DFT results

- Nb2MoS4Se2, 2D form: GFN1-xTB (tight binding) calculated band gap 0.00 eV
- ReSSe (P6_3mc): PBE+D3(BJ) density 9.238 g/cm³, mean distance to the nearest neighbour 2.435 Å, lattice constant a 3.130 Å, lattice constant c 12.59 Å, mean distance from the Re site to its 6 nearest neighbours 2.471 Å
- B1 zirconium nitride: optB88-vdW (remark: without LO-TO splitting) top optical phonon 473 cm-1
- ordered PtGe0.375Si0.625 (Pm): DFT (PBEsol) volume 15.4 Å³/atom
- GaBN2 (R3m), external pressure of 5 GPa: DFT (PBEsol) hole mass (harmonic mean over directions) 0.595 m_e
- Co4NiSi10 (C2/m): PET-OMat-S (machine-learned potential) (remark: without LO-TO splitting) top optical phonon 382 cm-1
- Rb3NiSb4 (Cmcm): DFT (PBE) largest spin moment on one atom 0.000 μB
- scandium(III) telluride, 2D form, uniaxial strain of +2% parallel to the shortest primitive vector, no Poisson relaxation: DFT (PBE) calculated smallest direct gap 1.044 eV
- Hg8S2Se3Te3 (Pm): DFT (PBE) (remark: doubtful) energy of formation -0.14 eV/atom
- cubic lanthanum gallate, external pressure of 6 GPa: PBEsol+SOC calculated band gap 3.36 eV; vs experiment: LaGaO3 (Pnma) at ambient pressure: band gap 4.4 eV
- InScN2 (Pna21): DFT (PBE) calculated smallest direct gap 2.246 eV
- indium (Im-3m): CHGNet 0.3.0 (machine-learned potential) volume 28.1 Å³/atom; vs experiment: In (I4/mmm): volume 25.49 Å³/atom (diffraction)
- MnFeCo3Ni3 (P-4m2), -3% biaxial strain parallel to (001), zero out-of-plane strain: MEAM (force field) energy relative to the unstrained cell 30.16 meV/atom, mean in-plane stress, positive in tension -15.39 GPa
- Co4Cd8C (Fd-3m): DFT (PBE) lattice constant a 12.07 Å
- Bi2InGaO6 (P-6m2), external pressure of 6 GPa: DFT (PBEsol) lattice constant a 3.627 Å, lattice constant c 12.13 Å, density 8.390 g/cm³, mean distance to the nearest neighbour 2.067 Å
- CaPt5 (P6/mmm): PET-OMat-S (machine-learned potential) volume 18.6 Å³/atom
- ordered Ba0.5Sr0.5Cd5 (P6/mmm): DFT (PBEsol) density 7.611 g/cm³, mean distance to the nearest neighbour 3.008 Å, lattice constant a 6.012 Å, lattice constant c 9.404 Å, mean distance from the Cd site to its first shell of neighbours 2.950 Å
- WMoS4, sheet, +1% biaxial strain in its plane: DFT (PBE) energy relative to the unstrained cell 2.741 meV/atom, mean in-plane stress, positive in tension 1.630 N/m
- NiPtO4, sheet, +1% biaxial strain in its plane: DFT (r2SCAN) ionization energy 7.64 eV
- MnFePtCo5 (Pmmm), -1% [010] uniaxial strain: SCAN density of states within about 0.2 eV of the Fermi level 0.550 states/eV per atom, spin polarisation near the Fermi level -43.99 %, largest spin moment on one atom 3.610 μB
- ZrAsBr, 2D form, uniaxial strain of +2.4% in the sheet plane, transverse to the shortest primitive vector, no Poisson relaxation: DFT-LDA calculated band gap 1.59 eV
- GaCuInO4 (R3m), external pressure of 7.5 GPa: DFT-LDA net moment 0.15 μB/atom
- Cd4Hg4Te7Se (P3m1), +2.4% biaxial strain parallel to (10-10), zero out-of-plane strain: DFT (PBEsol) energy relative to the unstrained cell 10.22 meV/atom, mean in-plane stress, positive in tension 2.031 GPa
- ordered Cd0.2Zn0.8S (I-4m2), +3% biaxial strain parallel to (110), zero out-of-plane strain: PET-MAD-S 1.6 (machine-learned potential) energy relative to the unstrained cell 17.25 meV/atom, mean in-plane stress, positive in tension 4.167 GPa
- potassium niobate (Pm-3m), biaxial ε∥ = +2%, (001) plane: PET-MAD-S 1.6+D3(BJ) (machine-learned potential) energy relative to the unstrained cell 11.72 meV/atom, mean in-plane stress, positive in tension 7.151 GPa
- TiRuC (P-62m): DFT (PBE) density of states within about 0.2 eV of the Fermi level 0.628 states/eV per atom
- VWO5 (Amm2): DFT (PBE) density 5.856 g/cm³, mean distance to the nearest neighbour 1.879 Å, lattice constant a 3.744 Å, lattice constant b 3.777 Å, lattice constant c 12.62 Å, mean distance from the V site to its 5 nearest neighbours 1.911 Å
- Zn6S5Te (Cm): PET-OMAD-S (machine-learned potential) shear modulus (Hill average) 30.51 GPa, Young's modulus (Hill average) 79.82 GPa
- hafnium silicate (I-4m2), biaxial ε∥ = +1.5%, (001) plane: RPBE volume 12.0 Å³/atom; vs experiment: unstrained HfSiO4 (I41/amd): volume 10.73 Å³/atom (diffraction)
- BaSr2Ti3O9 (P4/mmm), +1.6% biaxial strain parallel to (001), zero out-of-plane strain: DFT (PBEsol) calculated smallest direct gap 2.065 eV
- Na2CaV2O7 (I4/mmm): PBE+U volume 11.9 Å³/atom
- half-Heusler ZrCoBi: B3LYP calculated band gap 1.91 eV